Calculated properties

* YZrNbN3 in P3m1, trigonal: PBEsol volume 12.0 A^3/atom
* smirnite (Bi2O2(TeO3)): r2SCAN+rVV10 computed energy band gap 2.48 eV [experimental value: band gap = 3.21 eV]